Computed values

crystal; space group; case; functional; remark; result; experimental value
Bi2Se3; Pnma; -; DFT (LDA); -; direction-averaged hole mass m_h (harmonic mean) 0.453 m0; Bi2Se3 (R-3m): hole mass 0.12 m_e
GeSi5; C2/m; -3% uniaxial strain along [010]; Tersoff (force field); -; cell volume per atom 20 Å^3/atom; -
hexagonal CdTe; P63mc; +1.5% [1-100] uniaxial strain; DFT-PBE; -; cell volume per atom 37 Å^3/atom; unstrained CdTe (F-43m): volume 34.01 Å³/atom (diffraction)
olivine LiFePO4; -; biaxially strained by -0.5% in the (001) plane; PET-OMat-S (machine-learned potential); -; "ΔE vs. the undeformed cell 0.321 meV atom⁻¹; average in-plane stress (σ_xx + σ_yy)/2 (tensile > 0) -0.968 GPa"; -
ordered Cd0.2Hg0.8S; R3m; biaxially strained by -1.6% in the (0001) plane; DFT-PBEsol; -; strain perpendicular to the (0001) plane 1.538 %; -
MgZnGe2O6; Cm; -; DFT-PBE; doubtful; direction-averaged hole mass m_h (harmonic mean) 1.970 m0; -
YAlN2; P4/mmm; -; DFT-PBEsol; -; "direction-averaged hole mass m_h (harmonic mean) 0.223 m0; isotropic shear modulus μ (Hill approximation) 139.9 GPa; aggregate Young's modulus Y (VRH) 335.6 GPa; stiffness matrix element C11 376.4 GPa; stiffness matrix element C12 76.29 GPa"; -
Fe2CoNi; P4/mmm; -; DFT-PBEsol; -; E_f 0.0 eV/atom; -
In7N2P3As2; Cm; -; SevenNet-0 (machine-learned potential); -; E_f 0.0 eV/atom; -
Mg2Cd2SeTe3; Fmm2; -; DFT-PBEsol; -; longest Te bond length in the first coordination shell 2.816 Å; -
VPtS2Se2; P3m1; -; rev-vdW-DF2; -; magnetic moment 0.2 μB per atom; -
ZrW; Cmmm; in the unit cell of ZrTa; MACE-MPA-0 (machine-learned potential); doubtful: it relaxed to a cell whose proportions differ from the given one's by over 8%; bulk modulus B 137 GPa; -